[PET-OMAD-S+D3(BJ) (machine-learned potential)] wurtzite CuCl, -1.6% [1-100] uniaxial strain: lowest zone-center optical phonon frequency (negative if imaginary) = 27.14 cm^-1
[DFT (PBEsol)] ThCr2Si2-type BaNi2As2, P = 1.5 GPa: DOS near EF (about ±0.2 eV) = 0.775 states/eV per atom
[r2SCAN meta-GGA] In4Ga3As7 (No. 160), (0001) plane strained biaxially by -3%: strain energy per atom = 20.64 meV per atom, average in-plane stress (tensile positive) = -4.436 GPa
[DFT (PBE)] BaCd2P2 (No. 164), (0001) plane strained biaxially by +1.6%: a-axis length = 4.522 Å, unit cell dimension c = 7.523 Å, calculated density = 5.286 g/cm3, mean NN distance = 2.836 Å, shortest Ba–neighbor distance in the first coordination shell = 3.283 Å, largest Ba–ligand distance in the first coordination shell = 3.283 Å; vs experiment: unstrained BaCd2P2 (P-3m1): a = 4.402 Å (powder, Guinier X-ray diffraction)
[r2SCAN meta-GGA] Ta3Hf2C5 (No. 139): DOS near EF (about ±0.2 eV) = 0.259 states/eV per atom
[PET-OMat-S (machine-learned potential)] WMoO6 (Fm-3m): volume per atom = 14.1 Å^3/atom
[DFT (PBE)] NiCdSb3 (I4mm) (remark: doubtful): DOS near EF (about ±0.2 eV) = 0.605 states/eV per atom
[DFT (PBE)] Al7PAs6 (No. 44), (001) plane strained biaxially by +0.5%: volume per atom = 23.3 Å^3/atom
[DFT (PBEsol)] MnZn (No. 221): volume per atom = 12.7 Å^3/atom; vs experiment: volume 14.47 Å³/atom (diffraction)
[r2SCAN meta-GGA] TiS2, 2D sheet: electron affinity χ = 5.79 eV
[DFT (PBE)] NbW (No. 65): lowest zone-center optical phonon frequency (negative if imaginary) = 163.2 cm^-1
[PBE+U] Mn2GeO5 (Cmc21): formation enthalpy = -1.88 eV/atom
[r2SCAN meta-GGA] Mg5S4Se (No. 8): calculated band gap = 3.66 eV
[DFT (PBEsol)] Ga3AlN4 (No. 8): calculated direct gap Eg,dir = 2.393 eV; vs experiment: Ga3AlN4 (alloy, P63mc): band gap 3.95 eV (film, 106 nm, 300 K, spectroscopic ellipsometry)
[r2SCAN meta-GGA] AuAlSb4O12 (No. 10), (010) plane strained biaxially by +0.8%: calculated band gap = 0.00 eV
[PW91] YGa2Al3N6 (No. 156), (11-20) plane strained biaxially by +3%: calculated direct gap Eg,dir = 1.746 eV